Calculated properties

orthorhombic K2MgH3F (100) surface in Immm, t_film = 9.9 Å by r2SCAN+D4 -> calculated energy gap 3.84 eV
tetragonal BaPt4Si4 (100) surface in I4/m, t_film = 4.2 Å by HSE06 -> calculated energy gap 0.00 eV
Sb2OS2 in P4/nmm by HSE06+D3(BJ) -> calculated energy gap 0.46 eV
melilite-type Sr2ZnGe2OS6 by PBEsol -> calculated energy gap 2.28 eV [measured: band gap 3.0 eV (optical)]
Nb5Al in Cmmm, (010) surface, 6.8 Å film by HSE06 -> calculated energy gap 0.00 eV
tetragonal TiCu4 (100) surface in I4/m, t_film = 8.7 Å by PBEsol -> calculated energy gap 0.00 eV
tetragonal LaCrCl5F in I4mm by PBEsol -> calculated energy gap 1.29 eV
MgSc3In2 in P-3m1, (10-10) surface, 8.6 Å film by HISS -> calculated energy gap 0.00 eV
tetragonal ScPd5Zn4 (110) surface in P4/mmm, t_film = 9.0 Å by AM05 -> calculated energy gap 0.00 eV
TiPd, (100)-cut slab, ~11 Å thick, outermost Pd replaced by Au by HSE06 -> calculated energy gap 0.00 eV
orthorhombic GaVO4 (110) surface in Cmcm, t_film = 9.2 Å by SOGGA -> calculated energy gap 0.53 eV
trigonal LaAl2C2 (10-11) surface in P-3m1, t_film = 5.5 Å by PBEsol -> calculated energy gap 0.00 eV
CdHg4S2Se3 in Cm by r2SCAN -> calculated energy gap 0.00 eV
monoclinic Zr2I4BrCl in Pm by HSE06+D3 -> calculated energy gap 1.01 eV
hexagonal CsZnAs (11-20) surface in P-6m2, t_film = 6.3 Å by HSE06 -> calculated energy gap 1.67 eV
BaCuCrS3 in P21/m by HSE06 -> calculated energy gap 1.30 eV
rhombohedral Ga4N3P (11-20) surface in R3m, t_film = 8.3 Å by HSE06 -> calculated energy gap 1.28 eV
monoclinic Cd2Mg2STe3 in Cm by r2SCAN -> calculated energy gap 1.63 eV
tetragonal Pb2Sn2SSe3 (110) surface in P4mm, t_film = 11.9 Å by LDA -> calculated energy gap 0.64 eV
rhombohedral ScAl3Te6 in R3 by r2SCAN -> calculated energy gap 0.53 eV
monoclinic Ca2Mg3Au2Ga (010) surface in Cm, t_film = 10.9 Å by HSE06 -> calculated energy gap 0.00 eV
Zr4TiIn5 in P4/mmm by HSE06 -> calculated energy gap 0.00 eV
orthorhombic WSSe in Pmma, 2D slab, 2-layer by HSE06+D3(BJ) -> calculated energy gap 1.81 eV [measured: WSSe (P3m1): optical gap 1.84 eV (film, 1 layer, photoluminescence band centre)]
trigonal InGaAlAs3 in P3m1 by PBEsol+D3(BJ) (remark: doubtful: the gap is so narrow that the bands may be crossed or inverted) -> calculated energy gap 0.13 eV